Formula & Space group & System & Functional & Remark & Result & experimental value \\
\hline
hexagonal La2O3 & P-3m1 & - & DFT-HSE06 & - & a 3.919 Å; unit cell dimension c 6.139 Å; theoretical density 6.626 g/cm^3; ⟨d$_{NN}$⟩ 2.430 Å; average nearest-neighbor distance around La (CN = 7) 2.527 Å & a = 3.937, c = 6.132 Å (P-3m1 lanthanum oxide, powder XRD), density = 6500 kg/m³ \\
ordered Sr$_{0.75}$Ca$_{0.25}$O & #221 & - & DFT-HSE06 & - & a 5.077 Å & - \\
V15Co & Cmmm & Mn substituting for V (site 2 of 7), 6.67% Mn & DFT-r2SCAN & - & a 5.887 Å; b lattice parameter 8.497 Å; unit cell dimension c 8.147 Å; mean distance between the dopant and its 8 nearest neighbours 2.530 Å; lattice volume change on a per-atom basis -1.796 % & - \\
fluorite-type PtSn$_2$ & #225 & $\mathrm{Nb_{Sn}}$, 1/16 substitution & DFT-r2SCAN & - & a 6.458 Å; mean distance between the dopant and its 4 nearest neighbours 2.679 Å; lattice volume change on a per-atom basis -1.033 % & - \\
MgPb$_4$S$_2$Se$_3$ & #8 & $\mathrm{Bi_{Pb}}$ (site 4 of 4), 1/12 substitution & DFT-r2SCAN & - & a 7.162 Å; b lattice parameter 4.199 Å; unit cell dimension c 17.79 Å; mean distance between the dopant and its 6 nearest neighbours 2.913 Å; lattice volume change on a per-atom basis -0.160 % & - \\
Pb7S4Se3 & Cm & - & DFT-r2SCAN & - & a 7.420 Å; b lattice parameter 4.285 Å; unit cell dimension c 24.61 Å & - \\
CaCuAl & Pnma & - & DFT-r2SCAN & - & a 7.028 Å; b lattice parameter 4.315 Å; unit cell dimension c 7.795 Å; theoretical density 3.670 g/cm^3; ⟨d$_{NN}$⟩ 2.652 Å; minimum nearest-neighbour distance 2.507 Å & - \\
La$_2$Rh$_3$Zn & #166 & - & DFT-r2SCAN & - & a 5.735 Å; unit cell dimension c 11.96 Å & - \\
B2 ScPt & - & - & DFT-r2SCAN & - & a 3.286 Å; theoretical density 11.24 g/cm^3; ⟨d$_{NN}$⟩ 2.845 Å; minimum nearest-neighbour distance 2.845 Å & a = 3.27 Å (CsCl type) \\
CaLaPd$_5$P$_2$ & #123 & $\mathrm{Hf_{Ca}}$, 1/4 substitution & DFT-r2SCAN & - & a 4.191 Å; unit cell dimension c 8.829 Å; mean distance between the dopant and its 12 nearest neighbours 2.854 Å; lattice volume change on a per-atom basis -0.554 % & - \\
In$_3$Ga$_5$P$_7$As & #25 & - & DFT-r2SCAN & - & a 3.981 Å; b lattice parameter 3.986 Å; unit cell dimension c 22.71 Å & - \\
KInBr$_3$ & #147 & $\mathrm{Tl_{In}}$ (site 2 of 2), 1/8 substitution & DFT-r2SCAN & - & a 8.595 Å; unit cell dimension c 10.88 Å; mean distance between the dopant and its 4 nearest neighbours 2.748 Å; lattice volume change on a per-atom basis 0.094 % & - \\
Mg$_4$Pd$_3$ & #148 & $\mathrm{Cu_{Pd}}$, 1/12 substitution & DFT-r2SCAN & - & a 11.97 Å; unit cell dimension c 5.537 Å; mean distance between the dopant and its 14 nearest neighbours 2.951 Å; lattice volume change on a per-atom basis -0.114 % & - \\
FeNiAs & #189 & $\mathrm{Cu_{Ni}}$, 1/9 substitution & DFT-PBEsol & not the ground state & a 5.970 Å; unit cell dimension c 3.484 Å; mean distance between the dopant and its 4 nearest neighbours 2.342 Å; lattice volume change on a per-atom basis 0.503 % & - \\
TiO (titanium(II) oxide) & #189 & $\mathrm{Na_{Ti}}$ (6-fold site), 1/18 substitution & DFT-r2SCAN & - & a 5.001 Å; unit cell dimension c 2.863 Å; mean distance between the dopant and its 6 nearest neighbours 2.175 Å; lattice volume change on a per-atom basis 0.764 % & - \\
MoReS$_3$Se & #8 & - & r²SCAN+D3(BJ) & - & a 25.51 Å; b lattice parameter 3.173 Å; unit cell dimension c 5.557 Å & - \\